{"compound": "In2GaAsP2", "space_group": "Cc", "method": "LDA", "computed widest gap near the Fermi level [eV]": 0.312, "computed gap between filled and empty levels [eV]": 0.312}
{"compound": "AlGaMgO4", "space_group": "Imma", "system": "neutral hydrogen interstitial, simulation box of 28 atoms", "method": "r2SCAN", "computed widest gap near the Fermi level [eV]": 4.395, "computed gap between filled and empty levels [eV]": 0.000}
{"compound": "B2Te5", "space_group": "I4/m", "system": "neutral B vacancy, 28-atom cell", "method": "SCAN", "computed widest gap near the Fermi level [eV]": 0.675, "computed gap between filled and empty levels [eV]": 0.000}
{"compound": "WSeS", "space_group": "P-6m2", "experimental value": "WSeS (P3m1): optical gap 1.84 eV (film, 1 layer, photoluminescence band centre)", "method": "r2SCAN+D3(BJ)", "computed widest gap near the Fermi level [eV]": 0.832, "computed gap between filled and empty levels [eV]": 0.832}
{"compound": "Sc2O2S", "space_group": "P63/mmc", "system": "neutral S interstitial, 30-atom cell", "method": "B3LYP", "computed widest gap near the Fermi level [eV]": 2.187, "computed gap between filled and empty levels [eV]": 2.187}
{"compound": "kesterite SnZnCu2Se4", "system": "aluminum at the tin position, site fraction 1/4", "experimental value": "undoped SnZnCu2Se4 (kesterite, I-4): band gap 1.0 eV (approximate value)", "method": "PBE+D3(BJ)", "computed widest gap near the Fermi level [eV]": 0.532, "computed gap between filled and empty levels [eV]": 0.000}
{"compound": "HfSiC2", "space_group": "R3m", "system": "neutral hafnium vacancy defect, simulation box of 28 atoms", "method": "TASK", "computed widest gap near the Fermi level [eV]": 0.602, "computed gap between filled and empty levels [eV]": 0.000}
{"compound": "CuAu-type In0.5Ga0.5P", "system": "cadmium at the gallium position, site fraction 1/8", "experimental value": "undoped In0.5Ga0.5P (alloy, F-43m): band gap 1.98 eV", "method": "PBE+D3(BJ)", "computed widest gap near the Fermi level [eV]": 1.038, "computed gap between filled and empty levels [eV]": 0.000}
{"compound": "SiO2", "space_group": "I4_1/amd", "system": "silver at the silicon position, site fraction 1/10", "experimental value": "undoped SiO2 (phase not stated): band gap 9.0 eV (indirect)", "method": "PBEsol", "computed widest gap near the Fermi level [eV]": 3.913, "computed gap between filled and empty levels [eV]": 0.451}
{"compound": "ordered Mg0.25Zn0.75O", "space_group": "I-42m", "system": "neutral oxygen vacancy defect, biaxially strained by +2.4% in the (001) plane, cell of 32 atoms", "experimental value": "Mg0.25Zn0.75O (alloy, P63mc): band gap 3.83 eV (film, optical absorption)", "method": "HSE06@PBE", "computed widest gap near the Fermi level [eV]": 2.401, "computed gap between filled and empty levels [eV]": 2.401}
{"compound": "GeSi11", "space_group": "Cm", "method": "HSE03", "computed widest gap near the Fermi level [eV]": 0.892, "computed gap between filled and empty levels [eV]": 0.892}
{"compound": "SnHf3O8", "space_group": "Immm", "system": "aluminum at the hafnium position (site 1 of 2), site fraction 1/6", "method": "vdW-DF-cx", "remark": "doubtful: the moment doesn't fit the electron count, so bands are partly filled on this k-mesh", "computed widest gap near the Fermi level [eV]": 2.296, "computed gap between filled and empty levels [eV]": 0.000}
{"compound": "ordered CdSe0.5Te0.5", "space_group": "P-4m2", "method": "HSE06@PBE", "computed widest gap near the Fermi level [eV]": 1.274, "computed gap between filled and empty levels [eV]": 1.274}
{"compound": "wurtzite AlP", "space_group": "P6_3mc", "system": "germanium at the phosphorus position, site fraction 1/18", "experimental value": "undoped AlP (F-43m): band gap 2.42 eV (298 K)", "method": "B3LYP", "computed widest gap near the Fermi level [eV]": 1.874, "computed gap between filled and empty levels [eV]": 0.707, "net spin moment of the cell [μB]": 1, "largest spin moment on one atom [μB]": 0.204}
{"compound": "W3MoTe8", "space_group": "Pmm2", "method": "HSE06@PBE", "computed widest gap near the Fermi level [eV]": 1.178, "computed gap between filled and empty levels [eV]": 1.178}
{"compound": "defect chalcopyrite Ga2ZnS4", "system": "neutral sulfur interstitial, simulation box of 35 atoms", "method": "HSE06@PBE", "computed widest gap near the Fermi level [eV]": 2.873, "computed gap between filled and empty levels [eV]": 2.873}